Compound  experimental value  Method  Atomic volume [Å³/atom]
tetragonal germania  volume = 9.26 Å³/atom (diffraction)  RPBE  10.2